- In4GaP3Sb2 (space group R3m), +0.8% biaxial strain in the (11-20) plane: HSE average volume per atom 28.5 Å³/atom
- Ba<sub>5</sub>Te<sub>3</sub>SSe (space group Cm): HSE lattice constant a 16.08 angstrom, lattice parameter b 4.813 angstrom, unit-cell parameter c 11.85 angstrom, calculated density 4.909 g cm⁻³, average nearest-neighbor distance 3.354 angstrom, ∠(a, c) of the conventional cell 119.5 degrees
- VTaCSe2 (space group P3m1), +0.75% biaxial strain in the (11-20) plane: r2SCAN+D3(BJ) out-of-plane strain ε<sub>⊥</sub> for the (11-20) orientation -0.179 %
- FePt2Pd (space group P4/mmm): DFT-LDA (remark: not the ground state) average DOS within approximately ±0.2 eV of the Fermi level 1.088 states/eV per atom, mean Fermi velocity ⟨v<sub>F</sub>⟩ 3.953 10⁵ m/s, electron spin polarization in an energy window around E<sub>F</sub> 16.79 %, largest local spin magnetic moment μ<sub>spin</sub> 2.653 Bohr magnetons
- ThNBr (space group P4/nmm), -1% biaxial strain in the (001) plane: PET-OMat-S (machine-learned potential) (remark: doubtful: it relaxed to a cell whose proportions differ from the given one's by over 8%; without LO-TO splitting) maximum zone-center phonon frequency (no LO-TO splitting) 590 cm⁻¹
- GeSi3C6 (space group Cm), at 10 GPa: GFN1-xTB (tight binding) (remark: doubtful: it relaxed to a cell whose proportions differ from the given one's by over 8%) average DOS within approximately ±0.2 eV of the Fermi level 0.358 states/eV per atom
- Sc<sub>4</sub>NO<sub>3</sub> (space group Pm-3m): SevenNet-0 (machine-learned potential) formation energy per atom -2.71 eV atom⁻¹
- Li2AgAl (space group F-43m): r2SCAN+SOC average volume per atom 15.4 Å³/atom; vs measured: volume 16.00 Å³/atom (diffraction)
- TaWSe2Te2 (space group P3m1): N12-SX theoretical energy gap 0.00 eV
- PbAl<sub>2</sub>Co<sub>2</sub>Si (space group Imma): rev-vdW-DF2 average volume per atom 15.6 Å³/atom
- Ru<sub>2</sub>Zn<sub>3</sub>Y (space group Cmmm), lattice parameters set to YZn<sub>3</sub>Co<sub>2</sub> values: HSE average DOS within approximately ±0.2 eV of the Fermi level 0.460 states/eV per atom
- NbTa<sub>2</sub> (space group I4/mmm): WC average volume per atom 17.7 Å³/atom
- zinc sulfide (ZnS) (space group R3m): r²SCAN average volume per atom 19.6 Å³/atom; vs measured: ZnS (P63mc): volume 19.81 Å³/atom (diffraction)
- GaHg<sub>2</sub>CuSe<sub>4</sub> (space group I-4): SevenNet-l3i5 (machine-learned potential) bulk modulus 50 GPa
- Al<sub>3</sub>Ag (space group P2<sub>1</sub>/m): OFR2 average volume per atom 16.1 Å³/atom
- Co<sub>2</sub>MnVTa<sub>2</sub> (space group C2/m): GGA-PBEsol average DOS within approximately ±0.2 eV of the Fermi level 1.258 states/eV per atom, electron spin polarization in an energy window around E<sub>F</sub> -9.51 %, Hill shear modulus 111.4 GPa, Young's modulus (Voigt–Reuss–Hill average) 290.9 GPa, largest local spin magnetic moment μ<sub>spin</sub> 0.754 Bohr magnetons, Poisson's ratio ν<sub>H</sub> in the Hill approximation 0.305